{"formula": "orthorhombic PtSi", "sg": "Pnma", "xc": "GGA-PBE", "a-axis length [Å]": 5.657, "lattice constant b [Å]": 3.634, "lattice constant c [Å]": 5.986, "lab value": "a = 5.577, b = 3.587, c = 5.916 Å (diffraction, on the paper's own axes)"}
{"formula": "CeOs4P12", "sg": "Im-3", "xc": "vdW-DF2", "a-axis length [Å]": 8.355, "lab value": "a = 8.063 Å (X-ray diffraction)"}
{"formula": "CuCrO2", "sg": "R-3m", "xc": "optB88-vdW", "a-axis length [Å]": 2.956, "lattice constant c [Å]": 17.349, "lab value": "a = 2.975, c = 17.102 Å (mcconnellite)"}
{"formula": "cementite (iron carbide)", "xc": "RPBE", "a-axis length [Å]": 5.075, "lattice constant b [Å]": 6.774, "lattice constant c [Å]": 4.527, "lab value": "a = 5.088, b = 6.751, c = 4.52 Å (cementite, ferromagnetic, powder, 300 K, Pnma setting, energy-dispersive synchrotron XRD, on the paper's own axes)"}
{"formula": "zinc-blende copper(I) bromide", "xc": "r²SCAN", "a-axis length [Å]": 5.651, "lab value": "a = 5.68 Å (cubic)"}
{"formula": "CdI2-type magnesium iodide", "sg": "P-3m1", "xc": "B3LYP", "remark": "it relaxed far from the starting structure", "a-axis length [Å]": 4.264, "lattice constant c [Å]": 11.267, "lab value": "a = 4.14 Å (CdI2 type)"}
{"formula": "half-Heusler MnPtSn", "xc": "HSE", "a-axis length [Å]": 6.254, "lab value": "a = 6.25 Å (cubic half-Heusler, 300 K, powder XRD)"}
{"formula": "zircon-type ytterbium orthovanadate", "xc": "DFT-LDA", "a-axis length [Å]": 6.963, "lattice constant c [Å]": 6.134, "lab value": "a = 7.04, c = 6.23 Å (diffraction)"}
{"formula": "ZnWO4", "sg": "P2/c", "xc": "r²SCAN", "a-axis length [Å]": 4.675, "lattice constant b [Å]": 5.725, "lattice constant c [Å]": 4.912, "∠(a, c) [deg]": 90.57, "lab value": "a = 4.68, b = 5.712, c = 4.933 Å (wolframite, powder x-ray diffraction, on the paper's own axes)"}
{"formula": "chalcostibite copper antimony disulfide", "xc": "GGA-PBEsol", "a-axis length [Å]": 6.015, "lattice constant b [Å]": 3.767, "lattice constant c [Å]": 14.151, "lab value": "a = 6.016, b = 3.797, c = 14.499 Å (powder XRD, on the paper's own axes)"}
{"formula": "spinel zinc ferrite", "xc": "RPBE", "a-axis length [Å]": 8.590, "lab value": "a = 8.42 Å (H1_1 (spinel type), diffraction)"}
{"formula": "half-Heusler HfPdSn", "sg": "F-43m", "xc": "r²SCAN", "a-axis length [Å]": 6.323, "lab value": "a = 6.299 Å (diffraction)"}
{"formula": "Ge1 In2 Li2 S6", "sg": "Cc", "xc": "revPBE", "a-axis length [Å]": 12.559, "lattice constant b [Å]": 7.383, "lattice constant c [Å]": 12.509, "∠(a, c) [deg]": 109.65, "lab value": "a = 12.165, b = 7.084, c = 12.131 Å (single crystal, 296 K, single-crystal diffraction, on the paper's own axes)"}
{"formula": "Pd2Al", "sg": "Pnma", "xc": "HSE", "a-axis length [Å]": 5.463, "lattice constant b [Å]": 4.037, "lattice constant c [Å]": 7.810}
{"formula": "alpha-phosphorus sesquisulfide", "sg": "Pnma", "xc": "GGA-PBE", "remark": "it relaxed far from the starting structure", "a-axis length [Å]": 11.366, "lattice constant b [Å]": 10.285, "lattice constant c [Å]": 16.640, "lab value": "a = 10.456, b = 9.548, c = 13.625 Å (diffraction, on the paper's own axes)"}
{"formula": "K2Si2O5", "sg": "Cc", "xc": "r²SCANh", "a-axis length [Å]": 16.434, "lattice constant b [Å]": 11.242, "lattice constant c [Å]": 9.946, "∠(a, c) [deg]": 116.24}